DFT results

Compound & Symmetry & System & measured & Theory & Remark & Result \\
\hline
Ge4Ni2TiZr & P4mm & at 5 GPa & - & MS0 & - & volume 14.5 Å³/atom \\
AuP3Si2Sr & P21/m & - & - & SevenNet-0 (machine-learned potential) & - & bulk modulus 36 GPa \\
chromium disilicide & Fddd & (001) plane strained biaxially by +3%, remaining dimensions unchanged & CrSi2 (P6222): highest zone-centre phonon = 456 cm⁻¹ (the highest Raman-active mode, at 295 K, by Raman spectroscopy, on a single crystal) & rev-vdW-DF2 & without LO-TO splitting & top optical phonon 458 cm-1 \\
C3Nb3Ta & R3m & - & - & MS0 & - & energy of formation -0.49 eV/atom \\
tellurium trioxide & Pnna & - & TeO3 (R-3c): formation enthalpy = -348 kJ/mol (298 K) & PBEsol & - & energy of formation -0.87 eV/atom \\
BaBiAs & P21/m & on the lattice of BaSbAs & - & HISS & - & calculated band gap 0.00 eV \\
Mg6Cu2AuBi3 & Immm & - & - & r2SCAN & - & energy of formation -0.08 eV/atom \\
BaGa2Pd2Sc & P-3m1 & - & - & PBEsol & without LO-TO splitting & top optical phonon 224 cm-1 \\